We ran r2SCAN meta-GGA on AgNSn in P63mc, no. 186 (cell parameters taken from NaSnN) and found that its average nearest-neighbor distance is 2.391 angstrom and its average of the 3 shortest interatomic distances from the Ag site is 2.849 angstrom.
When Ga2Ge2Te5 in P-3m1, no. 164 (+2.4% (0001) biaxial strain) is calculated with rev-vdW-DF2, the mean in-plane stress (negative in compression) is 1.515 GPa.
We ran GGA-PBEsol on Pb3S4Zn in R-3m, no. 166 (under 6 GPa) and found that its cell volume per atom is 21.3 Å³/atom.
We ran PET-OMAD-S (machine-learned potential) on ordered InP0.4As0.6 in R3m, no. 160 (-0.75% (11-20) biaxial strain) and found that its cell volume per atom is 26.8 Å³/atom.
We ran vdW-DF on YInGa2O6 in P-3m1 and found that its formation energy from the elements is -2.33 eV/atom.
We ran AM05 on MgS2Sr in P4/mmm, no. 123 and found that its compression modulus is 59 GPa.
When manganese orthotellurate in R-3, no. 148 is calculated with GGA-PBEsol, the net magnetic moment μ is 1.50 μB/atom.
We ran r2SCAN meta-GGA on GaN2Y in Cm, no. 8 and found that its computed direct gap Eg,dir is 1.652 eV.
When AgIn2 in P6/mmm, no. 191 is calculated with WC, the mean carrier speed at the Fermi energy is 11.20 10⁵ m/s.
We ran PBE0 on BaTe2 in I4/mcm (+2% biaxial strain in the (001) plane) and found that its computed direct gap Eg,dir is 2.701 eV.
We ran rSCAN on CSiSnTi in Pmm2, no. 25 (remark: doubtful: it includes the strain energy of another functional's geometry) and found that its formation energy from the elements is 0.39 eV/atom.
When nickel rhodite in Fd-3m, no. 227 is calculated with DFT-LDA (remark: not the ground state; doubtful: it includes the strain energy of another functional's geometry), the formation energy from the elements is -1.03 eV/atom.
We ran rev-vdW-DF2 on MoRu in P-6m2, no. 187 and found that its wavenumber of the lowest-lying optical phonon at the Brillouin zone centre (negative if imaginary) is 133.6 cm⁻¹.
When ordered Hf0.5Zr0.5N in P4/mmm, no. 123 (+0.8% (001) biaxial strain) is calculated with GGA-PBEsol, the a-axis lattice constant is 3.225 angstrom, the lattice parameter c is 4.504 angstrom, the calculated density is 10.56 g/cm^3, the average nearest-neighbor distance is 2.252 angstrom, the shortest bond length from N to its first coordination sphere is 2.252 angstrom and the longest N bond length in the first coordination shell is 2.280 angstrom.
We ran DFT-LDA on PtSe4Ta in P2/m, no. 10 (under 1 GPa) and found that its computed band gap Eg is 0.00 eV.
We ran GGA-PBEsol on AuSi3Sr in I4mm, no. 107 (+0.75% (001) biaxial strain) and found that its density of states within about 0.2 eV of the Fermi energy is 0.265 states/eV per atom, its elastic strain energy is 1.104 meV/atom and its mean in-plane stress (negative in compression) is 1.049 GPa.
We ran CHGNet 0.3.0 (machine-learned potential) on Al2B3Sb5 in I-4m2, no. 119 (-1% (001) biaxial strain) (remark: doubtful: it relaxed to a cell whose proportions differ from the given one's by over 8%) and found that its elastic strain energy is 0.468 meV/atom and its mean in-plane stress (negative in compression) is -0.370 GPa.
When MnNiSSe in Pmc21, no. 26 is calculated with DFT-LDA, the computed band gap Eg is 0.00 eV.
We ran GGA-PBE on FeMn in Pm-3m, no. 221 and found that its calculated density is 8.285 g/cm^3, its average nearest-neighbor distance is 2.434 angstrom, its a-axis lattice constant is 2.811 angstrom and its average of the 8 shortest interatomic distances from the Fe site is 2.434 angstrom.
We ran PET-MAD-S 1.6 (machine-learned potential) on ordered AlP0.6As0.4 in R3m, no. 160 (remark: without LO-TO splitting) and found that its maximum zone-center phonon frequency (no LO-TO splitting) is 465 cm⁻¹.
When titanium nitride in P63/mmc, no. 194 is calculated with optB86b-vdW, the density of states within about 0.2 eV of the Fermi energy is 0.491 states/eV per atom and the mean carrier speed at the Fermi energy is 4.798 10⁵ m/s.
As measured, BaS (Fm-3m) at ambient pressure has a volume of 32.58 Å³/atom (diffraction). When rock-salt BaS in Fm-3m (at 1.5 GPa) is calculated with GGA-PBE, the cell volume per atom is 32.3 Å³/atom.
We ran GGA-PBE on tungsten trisulfide in Pm-3m, no. 221 (under 4 GPa) and found that its computed band gap Eg is 0.00 eV.
When TiRu2Al in Fm-3m (on the lattice of TiNi2Al) is calculated with RPBE, the density of states within about 0.2 eV of the Fermi energy is 0.855 states/eV per atom, the mean carrier speed at the Fermi energy is 3.462 10⁵ m/s, the G_VRH is 120.5 GPa, the aggregate Young's modulus Y (VRH) is 317.6 GPa, the elastic stiffness constant C11 is 441.0 GPa and the elastic stiffness constant C12 is 214.0 GPa.
When NiPd2PtSi4 in Pm, no. 6 (+1.5% (001) biaxial strain) is calculated with GGA-PBEsol, the density of states within about 0.2 eV of the Fermi energy is 0.255 states/eV per atom, the elastic strain energy is 5.243 meV/atom and the mean in-plane stress (negative in compression) is 3.889 GPa.
When BiNbO6Pb2 in P4/mmm, no. 123 (under 6 GPa) is calculated with r2SCAN meta-GGA, the computed band gap Eg is 0.00 eV.
Experimentally, HgKSb (P63/mmc) has a = 4.78, c = 10.22 Å (powder diffraction). When HgKSb in P63/mmc, no. 194 is calculated with GGA-PBE (remark: doubtful), the lattice parameter c is 10.51 angstrom.
When ordered In0.5Ga0.5P0.5As0.5 in Pmm2, no. 25 is calculated with PET-OMAD-S (machine-learned potential), the formation energy from the elements is -0.25 eV/atom.
We ran DFT-LDA on orthorhombic InS in Pnnm (started as Pnnm) and found that its compression modulus is 44 GPa.
We ran DFT-LDA on CuNi2Sn in Amm2, no. 38 (shear strain of +2.25% between the [010] and [001] directions) and found that its density of states within about 0.2 eV of the Fermi energy is 0.623 states/eV per atom.
When Sb2TiZn in R3m, no. 160 is calculated with GGA-PBEsol (remark: doubtful: the gap is so narrow that the bands may be crossed or inverted), the computed band gap Eg is 0.14 eV.
When BaMgOS in R3m (on the lattice of SrMgOS) is calculated with GGA-PBEsol, the average nearest-neighbor distance is 2.461 angstrom and the average of the 3 shortest interatomic distances from the Ba site is 2.545 angstrom.